We ran PW91 on GeO4Ti (space group #47) (-1% axial strain in the [100] direction) and found that its directionally averaged hole effective mass (harmonic mean) is 1.867 m₀.
We ran PET-OMAD-S (machine-learned potential) on C2Nb6O5W (space group #156) (remark: without LO-TO splitting) and found that its highest optical phonon frequency at Γ is 669 1/cm.
When CGe2Si2Sn (space group #156) (-1% axial strain in the [0001] direction) is calculated with DFT (r2SCAN), the E_strain is 1.307 meV/atom and the uniaxial stress (tension positive) is -2.075 GPa.
We ran AM05 on carborundum (space group #166) and found that its E_f is 0.08 eV/atom. Measurements on SiC (phase not stated) find a formation enthalpy of -67 kJ/mol (298 K).
We ran DFT (r2SCAN) on FeNO2Sr (space group #123) (at 7.5 gigapascals) and found that its calculated bandgap is 0.00 eV.
When monostrontium ruthenate (space group #140) (biaxial ε∥ = -2.4%, (001) plane) is calculated with MACE-MPA-0 (machine-learned potential), the E_strain is 8.240 meV/atom and the average in-plane stress (tensile positive) is -4.557 GPa.
When Si6CSn5 (space group Cm) is calculated with PET-OMat-S (machine-learned potential), the modulus of rigidity (Hill average) is 8.40 GPa and the Hill-averaged Young's modulus is 23.46 GPa.
When CuPb3Zr5 (space group #193) is calculated with MACE-MPA-0 (machine-learned potential), the V/N is 22.3 Å3/atom.
When hcp elemental ruthenium (space group #194) (biaxial ε∥ = -2.4%, (11-20) plane) is calculated with WC, the V/N is 13.1 Å3/atom. Experimentally, unstrained Ru (P63/mmc) has a volume of 13.55 Å³/atom (diffraction).
When orthorhombic chromium monoboride is calculated with r2SCAN+rVV10, the V/N is 8.2 Å3/atom. Measurements on CrB (Cmcm) find a volume of 8.55 Å³/atom (diffraction).
We ran DFT-PBE on AsClO4Y4 (space group #12) and found that its cell parameter a is 13.67 Å, its b-axis lattice constant is 3.860 Å, its c is 7.849 Å, its density is 4.814 g/cm^3, its average nearest-neighbour interatomic distance is 2.376 Å and its interaxial angle β in the conventional cell is 118.0 °.
When ordered CoGe0.625Si0.375 (space group #146) is calculated with DFT-PBE, the density of electronic states g(E) within roughly 0.4 eV on either side of the Fermi level is 0.468 states/eV per atom.
When AuPd (space group #166) (biaxial ε∥ = +0.75%, (10-10) plane) is calculated with DFT-PBE, the density of electronic states g(E) within roughly 0.2 eV on either side of the Fermi level is 0.653 states/eV per atom, the mean magnitude of the group velocity on the Fermi surface is 5.075 10⁵ m/s, the E_strain is 1.129 meV/atom and the average in-plane stress (tensile positive) is 1.460 GPa.
We ran GLLB-SC on a free-standing 2D crystal of BaIn2Te4 and found that its calculated lowest direct bandgap is 1.523 eV.
We ran DFT (LDA) on AgNaSe (space group #129) (biaxial ε∥ = +1.5%, (001) plane) and found that its E_strain is 1.761 meV/atom and its average in-plane stress (tensile positive) is 0.982 GPa.
We ran DFT (LDA) on C2VZr (space group #166) (-1.2% axial strain in the [11-20] direction) and found that its density of electronic states g(E) within roughly 0.2 eV on either side of the Fermi level is 0.418 states/eV per atom, its mean magnitude of the group velocity on the Fermi surface is 4.193 10⁵ m/s, its E_strain is 2.142 meV/atom and its uniaxial stress (tension positive) is -5.523 GPa.